Calculations on wurtzite silver(I) bromide with r2SCAN meta-GGA yield a calculated minimum vertical band gap of 1.462 eV. Experiment gives AgBr (phase not stated) a smallest direct gap of 4.44 eV (4.2 K, exciton peak plus binding energy, optical absorption).
Calculations on a sheet of skippenite (Bi2Se2Te) in R-3m (3 layers) with PBE0@PBE yield a calculated minimum vertical band gap of 1.603 eV. As measured, bulk Bi2Se2Te (alloy, R-3m) has a band gap of 0.25 eV (ARPES at 10-80 K).
With r2SCAN meta-GGA, we obtain for the rhombohedral sodium yttrium sulfide(11-20) surface in R-3m (7.9 Å thick film) a calculated minimum vertical band gap of 2.850 eV.
Calculations on Li4AgCuSb2 in R3m with DFT (PBEsol) yield a calculated minimum vertical band gap of 0.376 eV.
Calculations on WSSe in Cm with DFT-LDA yield a calculated minimum vertical band gap of 1.350 eV. In experiments on WSSe (alloy, P63/mmc), the optical gap is 1.77 eV (1 layer, micro-photoluminescence peak).
With DFT (PBEsol), we obtain for the orthorhombic ordered Sn0.25Si0.75(100) surface in Pmma (hydrogen-terminated film, 4.0 Å thick) a calculated minimum vertical band gap of 1.812 eV.
With PBE0@PBE, we obtain for the (010) facet of sinoite (disilicon dinitride oxide) (5.5 Å thick film) a calculated minimum vertical band gap of 4.976 eV.
Calculations on the orthorhombic ordered Ge0.25Si0.75(100) surface in Pmn2_1 (hydrogen-terminated film, 7.8 Å thick) with HSE06@PBE yield a calculated minimum vertical band gap of 2.729 eV.
Calculations on the (110) facet of galena (lead sulphide) (4.2 Å thick film) with DFT (PBE) yield a calculated minimum vertical band gap of 1.942 eV. Experimentally, bulk PbS (rocksalt, Fm-3m) has a smallest direct gap of 0.41 eV (300 K).
Calculations on the orthorhombic InGaAlAs3(010) surface in Imm2 (6.2 Å thick film) with DFT (PBEsol) yield a calculated minimum vertical band gap of 0.754 eV.
With PBE0@PBE, we obtain for wurtzite aluminum nitride in P6_3mc a calculated minimum vertical band gap of 5.998 eV. Experiment gives it a band gap of 6.2 eV (2H, direct).
Calculations on tetragonal YOCl in P4/nmm with DFT (PBEsol) yield a calculated minimum vertical band gap of 4.918 eV.
With DFT (PBE), we obtain for the trigonal SnGe2SeTe2(11-20) surface in P3m1 (6.3 Å thick film) a calculated minimum vertical band gap of 0.821 eV.
Calculations on the orthorhombic ordered Mg0.25Zn0.75O(010) surface in Amm2 (11.9 Å thick film) with PW91 (remark: doubtful: the gap is so narrow that the bands may be crossed or inverted) yield a calculated minimum vertical band gap of 0.094 eV. When Mg0.25Zn0.75O (alloy, P63mc) is measured, the band gap is 3.83 eV (film, optical absorption).
Calculations on the orthorhombic InAl2PAs2(100) surface in Imm2 (8.2 Å thick film) with PBE+D3(BJ) yield a calculated minimum vertical band gap of 1.599 eV.
With HSE06 hybrid DFT, we obtain for monoclinic yttrium scandate in P2_1/m a calculated minimum vertical band gap of 5.777 eV.
Calculations on a two-dimensional crystal of monoclinic indium monoselenide (2L) with HSE06@PBE yield a calculated minimum vertical band gap of 2.264 eV. Experiment gives bulk InSe (rhombohedral, R3m) a smallest direct gap of 1.35 eV.
With r2SCAN+D3(BJ), we obtain for a sheet of SnGeS2Se2 in P2/m (1 layer) a calculated minimum vertical band gap of 0.606 eV.
Calculations on the (10-10) surface of Mg6S3Te2Se in P31m (6.4 Å film) with HSE06@PBE yield a calculated minimum vertical band gap of 3.437 eV.
With HSE06@PBE, we obtain for the wurtzite-derived magnesium germanium nitride(100) surface (13.7 Å thick film) a calculated minimum vertical band gap of 2.738 eV. As measured, MgGeN2 (Pna21) has a band gap of 4.28 eV (film, optical transmittance).
With PBE0@PBE, we obtain for monoclinic germanium phosphide in C2/m a calculated minimum vertical band gap of 1.349 eV. In the lab, GeP (C2/m) shows a band gap of 0.9 eV.
With PW91, we obtain for the (11-20) surface of Pb5S3SeTe in R3m (4.3 Å film) a calculated minimum vertical band gap of 1.654 eV.
With r2SCAN meta-GGA, we obtain for the fcc lanthanum trihydride(110) surface (11.7 Å thick film) a calculated minimum vertical band gap of 1.233 eV. In the lab, bulk LaH3 (Fm-3m) shows an optical gap of 1.87 eV.
With PBE0@PBE, we obtain for the 6H-zinc(II) sulfide(10-10) surface (4.4 Å thick film) a calculated minimum vertical band gap of 2.513 eV. Measurements on bulk ZnS (6H, P63mc) find a band gap of 3.84 eV.
Calculations on the (010) surface of α-V2O5 in Pmmn (5.8 Å film) with PW91 yield a calculated minimum vertical band gap of 1.910 eV. As measured, bulk V2O5 (Pmmn) has a smallest direct gap of 2.3 eV (powder, diffuse reflectance).
Calculations on the (100) surface of TiSnO4 in I-4m2 (5.8 Å film) with HSE03 yield a calculated minimum vertical band gap of 3.611 eV.
With r2SCAN+D3(BJ), we obtain for epsilon-gallium(II) selenide a calculated minimum vertical band gap of 1.284 eV. Experimentally, it has a smallest direct gap of 2.03 eV (ε, single crystal, 300 K, from excitonic lineshape fit to absorption edge, E perpendicular to c, optical absorption).
With HSE06@PBE, we obtain for the (10-10) surface of MgZnSe2 in P63mc (3.6 Å film) a calculated minimum vertical band gap of 3.410 eV.
Calculations on the (10-10) surface of wurtzite HgS in P63mc (14.7 Å film) with HSE06 hybrid DFT yield a calculated minimum vertical band gap of 1.031 eV. In experiments on bulk HgS (α (cinnabar, hexagonal), P3121), the band gap is 2.0 eV.
With PBE0@PBE, we obtain for the tetragonal ordered Ge0.5Si0.5O2(100) surface in P-42_1m (6.5 Å thick film) a calculated minimum vertical band gap of 5.695 eV.
Calculations on a two-dimensional crystal of trigonal Ge2Sc2Se5 in P-3m1 (1L) with HSE06 hybrid DFT yield a calculated minimum vertical band gap of 1.387 eV.
With HSE06 hybrid DFT, we obtain for rhombohedral ordered Mg0.5Cd0.5Te in R3m a calculated minimum vertical band gap of 2.208 eV.